DFT results

SnHfS2Se2, sheet by HSEsol (remark: doubtful: so small a gap may close between the k-points) → calculated band gap 0.06 eV
CSe2 (Pnma) by B3LYP → calculated band gap 3.10 eV
Lu4CGa2 (I4/mmm) by r2SCAN → calculated band gap 0.00 eV
C6H2F4O2 (P21/c), at 0.5 GPa by r2SCAN+D3(BJ) → calculated band gap 3.29 eV
ordered Mg0.125Zn0.875S (I-42m) by PBE0-1/3 → calculated band gap 4.77 eV
MnP-type NiSi (Pnma), strained +6.75% in shear between [001] and [010] by r2SCAN → calculated band gap 0.00 eV [experiment: unstrained NiSi (Pnma): band gap = 0 eV (a metal, no gap)]
Mo2Co3Al (P4/mmm) by PBEsol → calculated band gap 0.00 eV
ordered PbHgS1.5Te0.5 (Pmmm) by PBEsol → calculated band gap 0.00 eV
Ge7S2SeTe4 (R3m), -0.8% biaxial strain in the (0001) plane by PBEsol (remark: doubtful: the gap is so narrow that the bands may be crossed or inverted) → calculated band gap 0.10 eV
In2BiS4 (Imma), +4.5% uniaxial strain along [010], other dimensions held by PBEsol → calculated band gap 0.00 eV
ScAgCu2F8 (I-4), +3.6% biaxial strain in the (001) plane, other dimensions held by HSE06 → calculated band gap 3.24 eV
Fe2PtPdNi2 (P4/mmm) by PBEsol+DMFT → calculated band gap 0.00 eV